Simulation summary

spinel CdCr2O4 [Fd-3m, #227] was studied in PBE+U, where its E_form equals -2.1 eV atom⁻¹.
Within HSE06+D3, rocksalt YbS [Fm-3m, #225] is found to have a calculated minimum direct band gap of 0.96 eV.
EuIrGe3 [I4mm, #107] was studied in PBE0, where its cell parameter a equals 4.445 Å and its c equals 10.034 Å. Experimentally, EuIrGe3 (I4mm) has a = 4.43, c = 10.041 Å (tetragonal BaNiSn3-type, powder XRD).
B2 ZrCo [Pm-3m, #221] was studied in HSEsol, where its spin magnetic moment of Zr equals 0.34 μ_B and its spin magnetic moment of Co equals 1.75 μ_B.